Computed values

Task: estimate the rVV10+SOC result for tetragonal PbCdSe2 (#115).
Answer: harmonic average of the effective mass of holes over crystal directions 0.675 m_e

Q: What does r²SCAN give for trigonal CaInGeH (#156) (remark: without LO-TO splitting)?
A: The highest-frequency Γ mode without LO–TO splitting is 1178 cm-1.

Task: estimate the r²SCAN result for rhombohedral In5N4Sb (#160).
Answer: cell volume per atom 19 Å3/atom

Q: What does SG4 give for tetragonal BaNiSn3 (#107) (+2% biaxial strain in the (001) plane)?
A: The density of states within about 0.2 eV of the Fermi energy is 0.400 states/eV per atom, the total energy per atom referenced to zero strain is 7.266 meV per atom and the direction-averaged in-plane stress σ_ip (positive for tension) is 2.186 GPa.

Q: What does HISS give for rhombohedral cadmium carbodiimide (CdCN2) (#166) (+1.5% uniaxial strain along [11-20], other dimensions held)?
A: The calculated direct band gap is 4.263 eV.

Q: What does PBEsol give for tetragonal Ag2GaBO4 (#82) (-0.75% biaxial strain in the (001) plane)?
A: The total energy per atom referenced to zero strain is 0.490 meV per atom and the direction-averaged in-plane stress σ_ip (positive for tension) is -0.952 GPa.

Q: What does r²SCAN give for trigonal CoPdNi4 (#156) (+2.4% uniaxial strain along [11-20], other dimensions held)?
A: The lowest q = 0 optical phonon frequency ν_opt (minus sign if imaginary) is 60.79 cm-1.

Task: estimate the optB88-vdW result for trigonal Al3NP2 (#156).
Answer: cell volume per atom 17 Å3/atom

Task: estimate the PBEsol result for tetragonal YAg2Zn2 (#139).
Answer: lowest q = 0 optical phonon frequency ν_opt (minus sign if imaginary) 99.76 cm-1

Task: estimate the SCAN result for AlPbTe3 (P-31m).
Answer: density of states within about 0.2 eV of the Fermi energy 0.593 states/eV per atom

Task: estimate the r2SCAN+rVV10 result for monoclinic PdPtGe2S4Se2 (#8).
Answer: D_calc 5.409 g/cm³, average nearest-neighbor distance 2.286 Å, a 14.38 Å, b-axis lattice constant 3.514 Å, lattice constant c 9.409 Å and lattice angle β of the conventional cell 108.9 °

Task: estimate the MACE-MPA-0 (machine-learned potential) result for LiAg2Sc3O6 (C2/m).
Answer: ΔH_f -2.6 eV atom⁻¹

Task: estimate the PBEsol result for CsRbGeBr2Cl2 (I4mm).
Answer: c13 10.14 GPa, c33 39.72 GPa, c44 3.80 GPa, Poisson's ratio ν_H in the Hill approximation 0.328, longitudinal sound speed in the polycrystalline material 2.883 km s⁻¹ and shear sound speed (polycrystalline) 1.459 km s⁻¹

Task: estimate the PBEsol result for rhombohedral barium tin oxide (BaSnO3) (#167).
Answer: D_calc 7.209 g/cm³, a 5.829 Å and lattice constant c 14.28 Å
In experiments on BaSnO3 (cubic, Pm-3m), the density is 7.24 g/cm³ (298 K).

Task: estimate the r2SCAN+D3(BJ) result for BiSeBr (P21/m) (on the lattice of BiTeBr).
Answer: lowest q = 0 optical phonon frequency ν_opt (minus sign if imaginary) 30.39 cm-1

Q: What does HSE06 give for monoclinic KLiSnS2 (#12)?
A: The calculated direct band gap is 2.408 eV.

Task: estimate the PET-OMat-S (machine-learned potential) result for rhombohedral SnB2TiS6 (#148) (+1% biaxial strain in the (0001) plane) (remark: without LO-TO splitting).
Answer: highest-frequency Γ mode without LO–TO splitting 790 cm-1

Q: What does WC give for Cd4HgTe5 (R3m)?
A: The calculated band gap is 0.4 eV.
In the lab, Cd4HgTe5 (alloy, F-43m) shows a band gap of 1.05 eV (300 K, optical transmission).

Task: estimate the HSE06 result for Mg2YPt2 (I4/mmm).
Answer: calculated band gap 0.0 eV

Task: estimate the r²SCAN result for tetragonal NiAu2 (#139).
Answer: cell volume per atom 15 Å3/atom

Q: What does r²SCAN give for rhombohedral Sr3Sc4O9 (#146) (remark: without LO-TO splitting)?
A: The highest-frequency Γ mode without LO–TO splitting is 732 cm-1.

Q: What does r²SCAN give for CdGaAlSTe3 (P1)?
A: The electron band mass is 0.20 m_e.

Q: What does vdW-DF-cx give for tetragonal LaYGeMoO8 (#82)?
A: The cell volume per atom is 13 Å3/atom.

Task: estimate the LDA result for beta-zirconium monosilicide (#63) (+2.4% uniaxial strain along [010], other dimensions held).
Answer: density of states within about 0.2 eV of the Fermi energy 0.299 states/eV per atom and average Fermi velocity 4.896 10⁵ m/s

Task: estimate the vdW-DF3-opt2 result for monoclinic platinum monosilicide (PtSi) (#12).
Answer: cell volume per atom 16 Å3/atom
When PtSi (Pnma) is measured, the volume is 14.79 Å³/atom (diffraction).

Task: estimate the HISS result for L12 Ni3Sn (Pm-3m).
Answer: density of states within about 0.2 eV of the Fermi energy 0.297 states/eV per atom and average Fermi velocity 3.293 10⁵ m/s

Q: What does PBEsol give for tetragonal Cs2NbOCl5 (#107)?
A: The average ε_∞ is 3.066, the direction-averaged n(0) is 1.751 and the birefringence (n_e − n_o) is -0.078.

Q: What does MACE-MPA-0 (machine-learned potential) give for monoclinic Sr2TiPbO6 (#12)?
A: The ΔH_f is -2.6 eV atom⁻¹.

Q: What does PET-OMat-S (machine-learned potential) give for tetragonal ZrNiSi2 (#129) (remark: without LO-TO splitting)?
A: The highest-frequency Γ mode without LO–TO splitting is 376 cm-1.

Q: What does r2SCAN-L give for TaMnRu2 (P4/mmm)?
A: The density of states within about 0.2 eV of the Fermi energy is 0.489 states/eV per atom, the average Fermi velocity is 3.600 10⁵ m/s, the near-E_F spin polarization is 61.58 % and the largest on-site spin moment is 3.528 Bohr magnetons.

Q: What does PBEsol give for monoclinic CaAuInGa (#12)?
A: The density of states within about 0.2 eV of the Fermi energy is 0.315 states/eV per atom, the G_H is 39.38 GPa, the Young's modulus (Voigt–Reuss–Hill average) is 99.39 GPa, the Poisson's ratio ν_H in the Hill approximation is 0.262, the longitudinal sound speed in the polycrystalline material is 3.836 km s⁻¹ and the shear sound speed (polycrystalline) is 2.179 km s⁻¹.

Q: What does PET-MAD-S 1.6 (machine-learned potential) give for tetragonal TaSc2Ru3 (#123)?
A: The cell volume per atom is 16 Å3/atom.